Computed values

PET-OMat-S (machine-learned potential) run on Mn2AlB2 MAB phase, +0.5% uniaxial strain along [100] finished: energy relative to the unstrained structure = 0.258 meV atom⁻¹, σ (uniaxial, tension positive) = 1.812 GPa
GGA-PBE run on Ir [Fd-3m] finished: volume per atom = 15.6 Å3/atom [experimental value: Ir (Fm-3m): volume = 14.15 Å³/atom (diffraction)]
GGA-PBEsol run on CuCrO2 [C2/m, monoclinic], -1% biaxial strain in the (001) plane finished: distance from chromium to the furthest atom in its first coordination sphere = 1.967 Å, out-of-plane strain ε⊥ for the (001) orientation = 0.619 %
optB86b-vdW run on LiVSe2 [R-3m, rhombohedral] (remark: doubtful: it includes the strain energy of another functional's geometry) finished: ΔHf = -0.90 eV/atom
GGA-PBE run on Pt3Al [Pm-3m, cubic] finished: volume per atom = 15.0 Å3/atom
GGA-PBEsol run on Fe7Ni [P-6m2], -3% uniaxial strain along [0001] finished: average lateral strain = 0.565 %
r²SCAN run on ZnN2H4Se [P21] finished: volume per atom = 11.3 Å3/atom
PBE+D3(BJ) run on WMoSe4 [P-6m2, hexagonal], +1.2% biaxial strain in the (0001) plane finished: energy relative to the unstrained structure = 3.757 meV atom⁻¹, average in-plane stress (tensile positive) = 2.597 GPa
GGA-PBEsol run on NbRuCoAl [P4mm, tetragonal] finished: θD from elastic constants = 425.4 K
GGA-PBEsol run on MnFe3 [Pmm2, orthorhombic], +1.6% biaxial strain in the (010) plane, other dimensions held finished: density of electronic states g(E) within roughly 0.2 eV on either side of the Fermi level = 1.136 states/eV per atom, average Fermi velocity = 2.974 10⁵ m/s, energy relative to the unstrained structure = 12.13 meV atom⁻¹, average in-plane stress (tensile positive) = 11.47 GPa
GGA-PBE run on Ga6Se5S, 2D sheet (remark: doubtful) finished: CBM depth below vacuum = 3.98 eV
PBE0@PBE run on AlGaAs2 [P-4m2, tetragonal], on the lattice of AlGaP2 finished: computed Eg = 2.49 eV
PBE+D3(BJ) run on zinc-blende BP finished: volume per atom = 11.4 Å3/atom [experimental value: volume = 11.77 Å³/atom (diffraction)]
r²SCAN run on delafossite AgTaN2 finished: reciprocal of the direction-averaged inverse hole effective mass = 0.346 m_0
GGA-PBE run on GaSb, +1% biaxial strain in the (001) plane finished: energy relative to the unstrained structure = 1.240 meV atom⁻¹, average in-plane stress (tensile positive) = 0.728 GPa
GGA-PBE run on TaNbO5 [P21/m, monoclinic], +1.5% biaxial strain in the (001) plane finished: computed minimum direct energy gap = 1.992 eV
PET-MAD-S 1.6 (machine-learned potential) run on ZrC [P-6m2] finished: ΔHf = -0.28 eV/atom [experimental value: ZrC (cubic, Fm-3m): formation enthalpy = -197 kJ/mol]
GGA-PBEsol run on InGaAlP3 [P3m1, trigonal], +3% biaxial strain in the (0001) plane, other dimensions held finished: energy relative to the unstrained structure = 21.44 meV atom⁻¹, average in-plane stress (tensile positive) = 4.968 GPa
WC run on Mo finished: density of electronic states g(E) within roughly 0.2 eV on either side of the Fermi level = 0.631 states/eV per atom, average Fermi velocity = 7.805 10⁵ m/s, arithmetic mean of the Voigt and Reuss shear moduli = 123.5 GPa, aggregate Young's modulus Y (VRH) = 322.1 GPa, elastic constant C11 = 482.0 GPa, elastic constant C12 = 171.5 GPa [experimental value: shear modulus = 125.6 GPa, Young's modulus = 330 GPa (bcc), C11 = 455 GPa (single crystal), C12 = 176 GPa (bcc, single crystal, 298 K)]
HSE06@PBE run on Ba2OTe [R-3m, rhombohedral], +0.75% biaxial strain in the (11-20) plane finished: computed Eg = 1.65 eV [experimental value: unstrained Ba2OTe (P4/nmm): optical gap = 3.0 eV (approximate value)]
vdW-DF-C09 run on TaNbS3Se [P3m1, trigonal] finished: density of electronic states g(E) within roughly 0.2 eV on either side of the Fermi level = 0.838 states/eV per atom
GGA-PBEsol run on Li2GeMoO6 [R-3, rhombohedral] finished: bulk modulus B0 = 162 GPa
r2SCAN+D3(BJ) run on ZrSnTe4 [P-3m1] finished: density of electronic states g(E) within roughly 0.2 eV on either side of the Fermi level = 0.243 states/eV per atom
PET-OMat-S (machine-learned potential) run on HfTi6N7 [I4/mmm], +1% biaxial strain in the (001) plane finished: volume per atom = 10.1 Å3/atom
WC run on Sr2Zr2Ir4Ga [C2/m, monoclinic] (remark: doubtful: it includes the strain energy of another functional's geometry) finished: ΔHf = -0.44 eV/atom
TASK run on InF3 [Pm-3m, cubic], -2.4% biaxial strain in the (001) plane finished: electron band mass = 0.47 m_0
GGA-PBEsol run on IrNi3GeSi3 [Pm, monoclinic], -1.5% biaxial strain in the (001) plane finished: volume per atom = 12.7 Å3/atom
r²SCAN run on cubic BaMoO3, at 20 GPa finished: density of electronic states g(E) within roughly 0.2 eV on either side of the Fermi level = 0.332 states/eV per atom
GGA-PBE run on CaGa4O7 [C2/c, monoclinic], -3% uniaxial strain along [001], other dimensions held finished: energy relative to the unstrained structure = 7.687 meV atom⁻¹, σ (uniaxial, tension positive) = -5.551 GPa
GGA-PBEsol run on WS3 [P4/nmm] (remark: doubtful) finished: softest optical mode frequency at q = 0 (negative if unstable) = -94.09 cm⁻¹
PET-MAD-S 1.6 (machine-learned potential) run on YAgOS [I-4m2, tetragonal], at 4 GPa finished: softest optical mode frequency at q = 0 (negative if unstable) = -234.0 cm⁻¹
DFT-LDA run on WMoB4 [R-3m, rhombohedral], -1.5% biaxial strain in the (10-10) plane finished: density of electronic states g(E) within roughly 0.4 eV on either side of the Fermi level = 0.271 states/eV per atom